Calculated properties

We ran r²SCAN on MnNi2Ga4 [R-3m, no. 166] and found that its total magnetic moment per atom is 0.00 Bohr magnetons per atom. When the (100) surface of SnGeF8 [C2/m, no. 12] is calculated with r2SCAN+rVV10, the ionization potential (semilocal DFT) is 10.89 eV and the χ (semilocal DFT) is 6.02 eV. When Hf2TiO6 [P2_1/c, no. 14] is calculated with HSE, the theoretical VBM–CBM gap is 4.50 eV. We ran r²SCAN on SrAu4Zn2 [I4/mmm] and found that its G-modulus is 21 GPa and its Young's modulus is 59 GPa. We ran r²SCAN on a dilute Cu solute in Nb4WCN4 [C2] and found that its dissolution energy of copper is 2.57 eV, its solution energy of Cu at the solubility limit is 2.57 eV, its lattice volume change per dissolved copper atom is -2.2 Å^3 and its solution enthalpy difference (at saturation minus from the element) is 0.00 eV. When FeCo4Ga [C2/m, no. 12] is calculated with r²SCAN, the volumetric mass density is 8.71 g/cm³, the formation energy with respect to competing phases is 55 meV/atom, the cohesive energy (E_coh) is 4.52 eV atom⁻¹ and the density of states at the Fermi level is 0.68 per eV per atom. We ran r²SCAN on the (010) surface of NiIrP6 [Pmmn] and found that its electron work function is 5.32 eV. When CaCdSe2 [R-3m, no. 166] is calculated with r2SCAN+rVV10, the volumetric mass density is 5.32 g/cm³, the formation energy with respect to competing phases is 59 meV/atom and the cohesive energy (E_coh) is 3.70 eV atom⁻¹. When Ca2Ni5O12 [P-1, no. 2] (face: (0 0 1)) is calculated with r2SCAN+U+rVV10, the fraction of the Wulff shape covered by the predominant {hkl} family is 33 %, the flatness of the Wulff polyhedron is 1.52, the elongation of the Wulff shape is 1.22, the ECS sphericity is 0.87 and the contribution of {001} to the surface area of the equilibrium crystal shape (ECS) is 33 %. We ran PET-MAD corrected by r2SCAN, by classical dynamics on copper(I) selenide [P-1, no. 2] (element: Cu, temperature: 600, vacancies: 0) and found that its log Dtr (or upper bound) for Cu in the ideal lattice at T = 600 K is -5.32 log₁₀ of cm²/s. We ran r²SCAN on V2CdC [P-3m1, no. 164] (face: (1 0 6)) and found that its Wulff-shape surface energy Σγ_hkl A_hkl/ΣA_hkl is 0.46 J/m², its fraction of the Wulff shape covered by the predominant {hkl} family is 82 %, its flatness of the Wulff polyhedron is 9.7, its elongation of the Wulff shape is 1, its ECS sphericity is 0.44 and its contribution of {106} to the surface area of the equilibrium crystal shape (ECS) is 17 %. When Va_{O}^0 in Hf3GeO2(AsO4)4 [Cm, no. 8] is calculated with r²SCAN, the M_tot(with vacancy) − M_tot(pristine) is 0.00 Bohr magnetons. When Zr13Hg6N8 [P-3m1, no. 164] is calculated with r²SCAN, the compression modulus is 150 GPa. We ran r²SCAN on GdSn22SbO48 [Cm, no. 8] (remark: the magnetic order is undecided) and found that its maximum magnetic moment on an individual atom is 6.82 Bohr magnetons. We ran the study of adsorption in the RPA (on RPBE's orbitals and structures) on the (11-20) surface of Mg3Rh3Bi [R-3m, no. 166] and found that its RPA site-preference energy of CO (top minus best other site) is -0.03 eV. We ran r2SCAN+rVV10 on zinc germanium phosphide [R3m, no. 160] and found that its volume per atom is 19.9 Å³/atom. Experimentally, ZnGeP2 (I-42d) has a volume of 20.05 Å³/atom (diffraction).